DFT results

tetragonal NbTl$_2$O$_3$F (I4mm, no. 107), -1% uniaxial strain along [100] by DFT-r2SCAN (remark: doubtful) => minimum first-shell distance around Nb 1.822 Å
rhombohedral ordered Zn$_{0.5}$Cd$_{0.5}$Se (R3m, no. 160) by optPBE-vdW => average volume per atom 27.0 Å³/atom
rhombohedral FeLa$_2$LiO$_6$ (R$\bar{3}$, no. 148) by DFT-PBEsol (remark: not the ground state) => m$_h$* (harmonic average over directions) 1.190 m_e, highest spin moment of any atom 2.280 μB
monoclinic Sb$_3$AuO$_6$ (P2/m, no. 10) by DFT-PBEsol => calculated minimum direct band gap 0.609 eV
monoclinic ordered Hf$_{0.5}$Zr$_{0.25}$Ti$_{0.25}$N (C2/m, no. 12), +3% biaxial strain in the (100) plane by DFT-r2SCAN => lattice parameter along the a axis 10.28 Å, unit-cell parameter b 3.265 Å, c lattice constant 5.656 Å, crystallographic density D$_x$ 9.825 g/cm³, nearest-neighbor distance averaged over all atoms 2.226 Å, minimum first-shell distance around Ti 2.264 Å
monoclinic NiFeZr$_4$As$_2$ (Pm, no. 6) by MACE-MPA-0 (machine-learned potential) => B$_0$ 130 GPa
1T-PtSe$_2$, +2.25% biaxial strain in the (0001) plane, other dimensions held by DFT (LDA) (remark: doubtful: it relaxed to a cell whose proportions differ from the given one's by over 8%) => near-Fermi-level density of states (DOS, window half-width ≈ 0.2 eV) 0.288 states/eV per atom, mean magnitude of the group velocity on the Fermi surface 4.659 10⁵ m/s, strain energy 15.59 meV per atom, mean in-plane stress (negative in compression) 5.646 GPa
tetragonal BiSbO$_4$ (I4$_1$/amd, no. 141) by PET-MAD-S 1.6 (machine-learned potential) (remark: without LO-TO splitting) => top zone-centre optical mode 779 1/cm; vs expt.: BiSbO4 (C2/c): highest zone-centre phonon = 783 cm⁻¹ (powder, Raman)
orthorhombic Al$_6$Zn$_6$ErY$_2$ (Fmmm, no. 69) by DFT-PBEsol => crystallographic density D$_x$ 5.563 g/cm³, nearest-neighbor distance averaged over all atoms 2.583 Å, lattice parameter along the a axis 5.721 Å, unit-cell parameter b 10.93 Å, c lattice constant 17.17 Å, mean bond length between the Er site and its 16 nearest neighbours 3.248 Å
hexagonal AlNiLa (P$\bar{6}$m2, no. 187) by DFT-r2SCAN => formation energy -0.37 eV atom⁻¹
triclinic C$_{12}$H$_{24}$N$_2$S$_2$ (P$\bar{1}$, no. 2), at 3 GPa by r²SCAN+rVV10 => m$_h$* (harmonic average over directions) 5.190 m_e
ScYSe3 (P21/m) by DFT-PBEsol => crystallographic density D$_x$ 4.798 g/cm³, nearest-neighbor distance averaged over all atoms 2.681 Å, lattice parameter along the a axis 6.604 Å, unit-cell parameter b 3.946 Å, c lattice constant 9.975 Å, conventional-cell β 99.07 deg
tetragonal TiSiSe (P4/nmm, no. 129) by PET-OMAD-S (machine-learned potential) => B$_0$ 117 GPa
tetragonal AlCrY$_2$O$_6$ (P4/mmm, no. 123) by r²SCAN+rVV10 (remark: not the ground state) => magnetic moment 0.30 Bohr magnetons per atom
monoclinic ReMoS$_4$ (P2$_1$/m, no. 11), at 4 GPa by r²SCAN+rVV10 => near-Fermi-level density of states (DOS, window half-width ≈ 0.4 eV) 0.269 states/eV per atom
HfSn2SSe5 (P3m1) by r²SCAN+rVV10 => average electron effective mass 0.40 m_e
rhombohedral PbSi$_8$C (R3m, no. 160) by DFT (LDA) (remark: doubtful) => near-Fermi-level density of states (DOS, window half-width ≈ 0.2 eV) 0.117 states/eV per atom
orthorhombic ordered ZrGa$_{0.75}$Al$_{0.25}$ (Pmm2, no. 25) by optB86b-vdW => calculated energy band gap 0.00 eV
rhombohedral GaCdSbS (R3m, no. 160) by DFT-HSE06 => average volume per atom 27.3 Å³/atom
rhombohedral InRbS$_2$ (R$\bar{3}$m, no. 166) by r²SCANh => average volume per atom 25.2 Å³/atom; vs expt.: InRbS2 (C2/c): volume = 29.33 Å³/atom (diffraction)
LaAu4Pb3 (P4/mmm) by WC (remark: doubtful: it includes the strain energy of another functional's geometry) => formation energy -0.11 eV atom⁻¹
monoclinic Cu$_7$Co$_3$ (Cm, no. 8) by SevenNet-l3i5 (machine-learned potential) => shear modulus (VRH average) 60.13 GPa, polycrystalline Young's modulus (Hill) 163.7 GPa, Poisson's ratio (Hill) 0.361, aggregate compressional wave velocity V$_P$ 5.562 km s⁻¹, S-wave velocity of the polycrystalline material 2.591 km s⁻¹, elastic Debye temperature θ$_D$ 384.5 K
tetragonal TlHBr$_2$ (I4/mcm, no. 140), +3% shear strain between [110] and [001] by DFT-r2SCAN => average electron effective mass 0.32 m_e
CrPt3Se8 (C2/m) by optB88-vdW => near-Fermi-level density of states (DOS, window half-width ≈ 0.4 eV) 0.265 states/eV per atom, spin polarisation near the Fermi level 17.59 %, highest spin moment of any atom 2.989 μB
cubic NbErPb$_2$O$_6$ (Fm$\bar{3}$m, no. 225) by MACE-MPA-0 (machine-learned potential) => average volume per atom 14.9 Å³/atom
LaAu2CdGa2 (P-3m1), -1.5% uniaxial strain along [0001] by MACE-MPA-0 (machine-learned potential) => strain energy 1.052 meV per atom, uniaxial stress (tension positive) -1.042 GPa
orthorhombic Cr$_2$Sr$_2$O$_5$ (Pmmm, no. 47) by DFT (LDA) => magnetic moment 0.53 Bohr magnetons per atom
tetragonal RuHf$_4$N$_4$ (I4/m, no. 87) by BEEF-vdW => average volume per atom 12.6 Å³/atom
CdZnSeTe (R3m) by DFT (LDA) (remark: without LO-TO splitting) => top zone-centre optical mode 202 1/cm
monoclinic SnCuAgTe$_3$ (P2$_1$/m, no. 11) by DFT-r2SCAN => near-Fermi-level density of states (DOS, window half-width ≈ 0.4 eV) 0.446 states/eV per atom
hexagonal WMgN$_2$ (P6$_3$/mmc, no. 194), +1% biaxial strain in the (0001) plane by DFT-PBEsol (remark: doubtful: two programs disagree under PBEsol) => average electron effective mass 0.45 m_e
monoclinic SnCdAg$_2$STe$_3$ (Cc, no. 9) by PET-OMat-S (machine-learned potential) => formation energy -0.25 eV atom⁻¹